According to r²SCAN, SrLa4N5 in Immm has a volume of 18.6 Å³ per atom.
According to r²SCAN, Zn2Ag5Ba5 in C2/m has a volume of 32.6 Å³ per atom.
At the r2SCAN+rVV10 level, ScBaLiTe3 in Cmcm shows a volume of 29.9 Å³ per atom.
According to r²SCAN, Ga3IrHf2 in Cm has a volume of 17.0 Å³ per atom.
According to r²SCAN, MgRh2Sb in I4/mmm has a volume of 15.7 Å³ per atom.
At the r2SCAN+U level, Li5Ni5Sn2O12 in C2 shows a volume of 9.3 Å³ per atom.
At the r²SCAN level, Zn2Cu in Pnma shows a volume of 12.9 Å³ per atom.
According to r²SCAN, G-phase Al16Ni7Sc6 has a volume of 15.0 Å³ per atom.
At the r2SCAN+rVV10 level, Sn3AuAs in C2/m shows a volume of 27.7 Å³ per atom.
At the r2SCAN+rVV10 level, Mg3K2S4 in P2/c shows a volume of 24.7 Å³ per atom.
According to r2SCAN+U, Mn2O5P in C2/c has a volume of 11.6 Å³ per atom.
According to r2SCAN+rVV10, C18H16N2PtS2 in Cc has a volume of 10.1 Å³ per atom.
According to r2SCAN+rVV10, GdPrCl3 in C2/m has a volume of 27.8 Å³ per atom.
According to r²SCAN, Mg2Pd4Pt2P in I4/mmm has a volume of 16.0 Å³ per atom.
Experiment gives C3H4N2O2 (C2/c) a volume of 9.05 Å³/atom (190 K, diffraction). According to r2SCAN+rVV10, C3H4N2O2 in C2/c has a volume of 8.4 Å³ per atom.
At the r²SCAN level, VTa4Si3 in I4/mcm shows a volume of 15.1 Å³ per atom.
At the r²SCAN level, BaPd3O4 in Pm-3n shows a volume of 13.3 Å³ per atom.
According to r²SCAN, PtCu2Au3 in C2/m has a volume of 15.2 Å³ per atom.
When V6LiO13 (C2/m) is measured, the volume is 11.22 Å³/atom (293 K, diffraction). According to r2SCAN+U, V6LiO13 in C2/m has a volume of 11.2 Å³ per atom.
Experimentally, NaNb2O8P (P21) has a volume of 13.29 Å³/atom (diffraction). At the r²SCAN level, NaNb2O8P in P212121 shows a volume of 13.5 Å³ per atom.
At the r²SCAN level, CeW2Si2C in P4/mmm shows a volume of 15.9 Å³ per atom.
At the r2SCAN+rVV10 level, La6AsS5 in C2/m shows a volume of 25.9 Å³ per atom.
Measurements on Sm10S19 (P42/n) find a volume of 21.35 Å³/atom (diffraction). According to r²SCAN, Sm10S19 in P42/n has a volume of 21.6 Å³ per atom.
At the r2SCAN+U level, PdNiBi2O6 in P21/c shows a volume of 12.2 Å³ per atom.